Computed values

cubic Ag1 Au1 Mg2 (No. 225), (111) in-plane biaxial strain of +3% / PET-OMAD-S (machine-learned potential) / elastic strain energy: 15.20 meV atom⁻¹ / half-trace of the in-plane stress tensor (compression negative): 4.431 GPa
TaNbN2 (Imm2), -3% biaxial strain in the (100) plane / GGA-PBE / computed bandgap energy: 0.00 eV
tetragonal Fe3 S1 Se2 (No. 129), (001) in-plane biaxial strain of +0.8% / rev-vdW-DF2 / net magnetic moment μ: 0.01 μB/atom
layered perovskite Sr2RuO4 (No. 139), (001) in-plane biaxial strain of -1.5% / GGA-PBEsol / unit-cell parameter a: 3.773 Å / lattice parameter c: 12.80 Å / ρ: 6.200 g/cm3 / average nearest-neighbor distance: 2.096 Å / shortest Sr–X distance (X in the first shell): 2.424 Å / distance from Sr to its farthest first-shell neighbor: 2.676 Å; vs experiment: unstrained Sr2RuO4 (I4/mmm): a = 3.871, c = 12.702 Å (diffraction); unstrained Sr2RuO4 (K2NiF4 type, I4/mmm): density 5.911 g/cm³
Cr2SO4F2 (C2/c) / PBE+U / largest single-site spin moment (m_max): 3.770 Bohr magnetons
tetragonal Lu1 Nb1 O8 Si2 (No. 119), (100)-plane biaxial strain: +3.6%, cell clamped out of plane / GGA-PBE / computed Eg (direct): 2.664 eV
trigonal C2 Ge1 Si1 (No. 156), (11-20) in-plane biaxial strain of +3.6% / r²SCAN / elastic strain energy: 45.34 meV atom⁻¹ / half-trace of the in-plane stress tensor (compression negative): 16.95 GPa
orthorhombic Al2 Nb1 Ti1 (No. 65) / WC / N(E) within ~0.2 eV of EF: 0.629 states/eV per atom / ⟨vF⟩: 4.235 10⁵ m/s
cubic perovskite PbVO3, NSP calculation / WC (remark: doubtful: it includes the strain energy of another functional's geometry) / relative energy vs. FM start: 15.65 meV per V atom
hexagonal Al1 In1 O6 Sc2 (No. 187) / DFT-LDA / harmonic mean of the directional hole effective masses: 1.260 m0
orthorhombic Cr3 O8 W1 (No. 65) / GGA-PBE / net magnetic moment μ: 0.66 μB/atom
rhombohedral Al2 In1 N5 Sc2 (No. 166), R-3m ordered phase, 25% dissimilar pairs / PET-OMat-S (machine-learned potential) / E_rel (reference: R-3m ordering, 0% unlike pairs): -17.01 meV atom⁻¹
rhombohedral Fe2 O6 Pb1 Zr1 (No. 146), uniaxial strain ∥ [0001]: +1% / GGA-PBE / cell volume per atom: 12.4 Å³/atom
CsAlO2 (Fd-3m), -1% biaxial strain in the (001) plane / GGA-PBEsol / computed Eg (direct): 4.409 eV
ferroelectric NaNO2 / SCAN / conduction-band effective mass: 2.98 m0
marcasite RuP2, uniaxial strain ∥ [100]: +1% / GW (G₀W₀@PBE) / computed Eg (direct): 1.365 eV